(B, Gd)-codoped w-AlN with B on 8.33% and Gd on 8.33% of cation sites, 0 GPa, Al40B4Gd4N48 quasirandom supercell, single configuration / DFT (LDA) (remark: not checked against measurements) / lattice parameter a 3.113 angstrom / lattice constant c 4.933 angstrom
perovskite SrZrO3, (001) film at -2% biaxial strain, space group P21/m, pseudocubic axes a ≤ b / DFT (LDA) (remark: not checked against measurements) / lattice parameter a 3.974 angstrom / lattice constant b 3.974 angstrom / lattice parameter c 4.121 angstrom / formula unit volume Vfu 65.08 Å³ / mean bridging-anion bond angle between neighbouring octahedra 153.3 degrees / greatest deviation of any interaxial angle from 90° 0.4 degrees
magnesium-doped wurtzite ZnO, 25% of cation sites, column-ordered along the c direction, Zn36Mg12O48 periodic cell, no epitaxial constraint, relaxed lattice / DFT-HSE06 (remark: not checked against measurements) / lattice parameter a 3.254 angstrom / lattice constant c 5.193 angstrom
polar Pca2₁ phase of Hf0.5Zr0.5O2 with 6.25 cat.% Lu and compensating vacancies on 1.56% of O sites, (001) thin film under 0% biaxial strain, one quasirandom Hf15Zr15Lu2O63 supercell / DFT-PBEsol (remark: not checked against measurements) / lattice parameter a 5.248 angstrom / b 5.045 angstrom / lattice constant c 5.079 angstrom
wurtzite Al0.67Sc0.33N doped with 16.7% Y on the cation sites, (0001) thin film under -2% biaxial strain, one quasirandom Al24Sc16Y8N48 supercell / r2SCAN+rVV10 (remark: not checked against measurements) / lattice parameter a 3.336 angstrom / lattice constant c 5.156 angstrom
(Li, Si)-codoped w-GaN with Li on 8.33% and Si on 16.7% of cation sites, 0 GPa, Ga36Si8Li4N48 quasirandom supercell, single configuration / r2SCAN+rVV10 (remark: not checked against measurements) / lattice parameter a 3.136 angstrom / lattice constant c 5.105 angstrom
wurtzite Al0.83Sc0.17N doped with 2.08% Gd on the cation sites, 0 GPa, Al39Sc8GdN48 quasirandom supercell, single configuration / DFT-HSE06 (remark: not checked against measurements) / lattice parameter a 3.194 angstrom / lattice constant c 5.023 angstrom
perovskite SrTiO3 supercell of 4 formula units with 2 Ti replaced by Sc and 1 O removed, stress-free monoclinic Cm phase, most stable ordering found, pseudocubic frame with a ≤ b ≤ c / r2SCAN+rVV10 (remark: not checked against measurements) / lattice parameter a 3.937 angstrom / lattice constant b 4.000 angstrom / lattice parameter c 4.031 angstrom / formula unit volume Vfu 63.48 Å³ / mean bridging-anion bond angle between neighbouring octahedra 163.2 degrees / greatest deviation of any interaxial angle from 90° 1.2 degrees
YPdGa2 (Cmcm), setting with a shortest and b longest / DFT-r2SCAN / lattice parameter a 4.409 angstrom / lattice constant b 10.111 angstrom / lattice parameter c 6.577 angstrom
(Hf, C)-codoped AlN in the layered hexagonal structure (buckling fixed at zero, 8.33% cation and 8.33% anion substitution, respectively), 0 GPa, Al44Hf4C4N44 quasirandom supercell, single configuration / DFT (LDA) (remark: not checked against measurements) / lattice parameter a 3.320 angstrom / lattice constant c 4.195 angstrom
polar Pca2₁ phase of HfO2 with 3.12 cat.% Ba and compensating vacancies on 1.56% of O sites, (111) thin film under -2% biaxial strain, one quasirandom Hf31BaO63 supercell / DFT-PBEsol (remark: not checked against measurements) / lattice parameter a 5.203 angstrom / b 4.984 angstrom / lattice constant c 5.032 angstrom
Pca21-phase HfO2 doped with 6.25% Al and 3.12% Ce (cation-site basis) and containing 1.56% compensating O vacancies (O-site basis), 0 GPa, Hf29Al2CeO63 quasirandom supercell, single configuration / DFT-r2SCAN (remark: not checked against measurements) / lattice parameter a 5.248 angstrom / b 5.025 angstrom / lattice constant c 5.048 angstrom
wurtzite AlN with Ca on 16.7% of the cation sites and Hf on 16.7% of the cation sites, (0001) film at -3% biaxial strain, one quasi-random Al32Ca8Hf8N48 cell / DFT-PBEsol (remark: not checked against measurements) / lattice parameter a 3.204 angstrom / lattice constant c 5.294 angstrom
NbNiAs (Pnma), lattice parameters b < a < c / DFT-r2SCAN / lattice parameter a 6.315 angstrom / lattice constant b 3.696 angstrom / lattice parameter c 7.263 angstrom
LiIrIn2 (Fm-3m) / DFT-r2SCAN / lattice parameter a 6.480 angstrom [expt.: a = 6.464 Å (diffraction)]
Pd2Al3 (P-3m1), D513 structure / DFT-r2SCAN / lattice parameter a 4.214 angstrom / lattice parameter c 5.160 angstrom [expt.: a = 4.219, c = 5.161 Å (D5_13)]
polar Pca2₁ phase of Hf0.25Zr0.75O2 with 6.25 cat.% Ba and compensating vacancies on 3.12% of O sites, 0 GPa, Zr23Hf7Ba2O62 quasirandom supercell, single configuration / DFT-r2SCAN (remark: not checked against measurements) / lattice parameter a 5.323 angstrom / b 5.060 angstrom / lattice constant c 5.151 angstrom
α-ThSi2-type LaSi2 / DFT-r2SCAN / lattice parameter a 4.3764 angstrom / lattice parameter c 13.6957 angstrom [expt.: a = 4.31 Å]
Ga-doped layered hexagonal Al0.67Sc0.33N (16.7% of cation sites, layers held flat), in-plane lattice fixed to that of wurtzite (0001) at +3% biaxial strain, one Al24Sc16Ga8N48 special quasirandom structure / DFT-PBEsol (remark: not checked against measurements) / lattice parameter a 3.372 angstrom / lattice constant c 4.414 angstrom
orthorhombic (oIII, Pca2_1) HfO2 with 1.56% of its oxygen sites left vacant without charge compensation, (111) film, biaxial misfit strain 0%, Hf32O63 computational cell / DFT-r2SCAN (remark: not checked against measurements) / lattice parameter a 5.242 angstrom / b 5.030 angstrom / lattice constant c 5.052 angstrom
(Zn, Ta)-codoped w-GaN with Zn on 4.17% and Ta on 2.08% of cation sites, 0 GPa, Ga45Zn2TaN48 quasirandom supercell, single configuration / r2SCAN+rVV10 (remark: not checked against measurements) / lattice parameter a 3.187 angstrom / lattice constant c 5.183 angstrom
Pca21-phase Hf0.5Zr0.5O2 doped with 3.12% La and 3.12% Y (cation-site basis) and containing 1.56% compensating O vacancies (O-site basis), 0 GPa, Hf15Zr15LaYO63 quasirandom supercell, single configuration / DFT-HSE06 (remark: not checked against measurements) / lattice parameter a 5.274 angstrom / b 5.064 angstrom / lattice constant c 5.106 angstrom
wurtzite ZnO with Na on 8.33% of the cation sites and Ga on 8.33% of the cation sites, stress-free, one quasi-random Zn40Na4Ga4O48 cell / DFT-r2SCAN (remark: not checked against measurements) / lattice parameter a 3.259 angstrom / lattice constant c 5.228 angstrom
polar Pca2₁ phase of HfO2 with 12.5 cat.% La and compensating vacancies on 3.12% of O sites, (001) thin film under 0% biaxial strain, one quasirandom Hf28La4O62 supercell / r2SCAN+rVV10 (remark: not checked against measurements) / lattice parameter a 5.269 angstrom / b 5.094 angstrom / lattice constant c 5.143 angstrom